First-principles data

According to DFT-LDA, orthorhombic Si4GeSn3 in Pmm2, orthorhombic has a volume of 25.0 Å³ per atom. At the GGA-PBEsol level, cubic MnRu2Sn in Fm-3m, cubic (remark: not the ground state) shows a lowest optical phonon at the zone centre (negative if imaginary) of 181.9 cm⁻¹. According to HSE, orthorhombic GaIn4P2As3 in Imm2, orthorhombic has a calculated smallest direct gap of 0.800 eV. At the optPBE-vdW level, monoclinic TiMnAu4 in C2/m, monoclinic shows a volume of 17.3 Å³ per atom. At the SOGGA level, orthorhombic ZrPtPd2 in Cmcm, orthorhombic shows a calculated band gap of 0.00 eV. According to M05-2X, BiAsTe3 in Cm has a calculated smallest direct gap of 2.548 eV. According to r²SCAN, orthorhombic GeSi4C5 in Imm2, orthorhombic has a volume of 10.6 Å³ per atom. According to GGA-PBEsol, tetragonal HfAu5Al in P4/mmm, tetragonal (on the lattice of HfPt5Al) has a density of states within about 0.2 eV of the Fermi level of 0.563 states/eV per atom. At the HSE level, Mg2Cd4SeTe5 in P3m1 shows a calculated band gap of 1.48 eV. At the r²SCAN level, wurtzite CdS in P63mc, hexagonal shows a volume of 25.5 Å³ per atom. In experiments on CdS (P63mc), the volume is 25.12 Å³/atom (diffraction). At the r²SCAN level, chalcopyrite ZnGeAs2 shows a formation energy of -0.23 eV per atom. Experiment gives ZnGeAs2 (I-42d) a formation enthalpy of -73.2 kJ/mol. According to SevenNet-l3i5+D3(BJ) (machine-learned potential), trigonal GaAsSiS in P3m1, trigonal has a lowest optical phonon at the zone centre (negative if imaginary) of 60.85 cm⁻¹. At the GGA-PBEsol level, rhombohedral BaNiF6 in R-3, rhombohedral shows an elastic constant C33 of 65.93 GPa and an elastic constant C44 of 11.68 GPa. According to LDA+SOC, rhombohedral Ge3Bi2Se2Te4 in R3m, rhombohedral (remark: doubtful: it includes the strain energy of another functional's geometry) has a formation energy of -0.11 eV per atom. At the AM05 level, orthorhombic CdPbGeO4 in Pmc21, orthorhombic (+1.6% biaxial strain in the (100) plane) shows a density of states within about 0.4 eV of the Fermi level of 0.129 states/eV per atom. According to GGA-PBEsol, tetragonal Cs2TlCl5 in I4mm, tetragonal has an elastic constant C13 of 8.42 GPa, an elastic constant C33 of 14.25 GPa, an elastic constant C44 of 1.65 GPa and a longitudinal speed of sound in a polycrystal of 1.897 km/s. At the DFT-LDA level, trigonal GeSn6C in P3m1, trigonal shows a calculated band gap of 0.00 eV. According to DFT-LDA, tetragonal Sr2CdO3 in I4/mmm, tetragonal (at 16 GPa) has a calculated smallest direct gap of 2.244 eV. According to GGA-PBEsol, Ga2AlSbAs2 in Cm has a calculated smallest direct gap of 0.521 eV. According to HSE, SrPbF6 in Fm-3m (on the lattice of SrThF6) has a calculated smallest direct gap of 5.577 eV. According to MACE-MPA-0 (machine-learned potential), monoclinic BaAgBSe3 in C2/m, monoclinic (at 6 GPa) has a volume of 23.0 Å³ per atom. At the DFT-LDA level, triclinic AlClIBr in P1, triclinic (remark: doubtful: it includes the strain energy of another functional's geometry) shows a formation energy of -1.39 eV per atom. According to DFT-LDA, tetragonal ZnHg4Se4Te in I-4m2, tetragonal has a formation energy of -0.26 eV per atom. According to r2SCAN+SOC, tetragonal YAu2Ge2 in I4/mmm, tetragonal (at 6 GPa) has a density of states within about 0.2 eV of the Fermi level of 0.227 states/eV per atom. At the HSE level, CaVBr5Cl in P1 shows a net magnetic moment of 0.12 μB per atom. At the GFN1-xTB (tight binding) level, orthorhombic Si7C in Amm2, orthorhombic (on the lattice of Ge7C) shows a lowest optical phonon at the zone centre (negative if imaginary) of -143.0 cm⁻¹. According to r²SCAN, tetragonal AgZn2AlSe4 in I-42m, tetragonal has a mean electron effective mass of 0.14 electron masses. According to AM05, Sc2AuAl in P4/mmm has a formation energy of -0.61 eV per atom. At the GGA-PBEsol level, HfGeN2O in I4mm shows a lowest optical phonon at the zone centre (negative if imaginary) of 144.7 cm⁻¹. According to GGA-PBEsol, Ba2STe in R-3m (on the lattice of Pb2STe) has a mean distance to the nearest neighbour of 3.033 Å and a mean distance from the Ba site to its 6 nearest neighbours of 3.087 Å. According to BEEF-vdW, trigonal MgLaCo2P2 in P-3m1, trigonal has a volume of 15.9 Å³ per atom. At the r²SCAN level, SiC in P42/mnm (+1.6% biaxial strain in the (001) plane) shows a volume of 11.0 Å³ per atom. Measurements on unstrained SiC (51-layer polytype, R3m) find a volume of 10.34 Å³/atom (diffraction).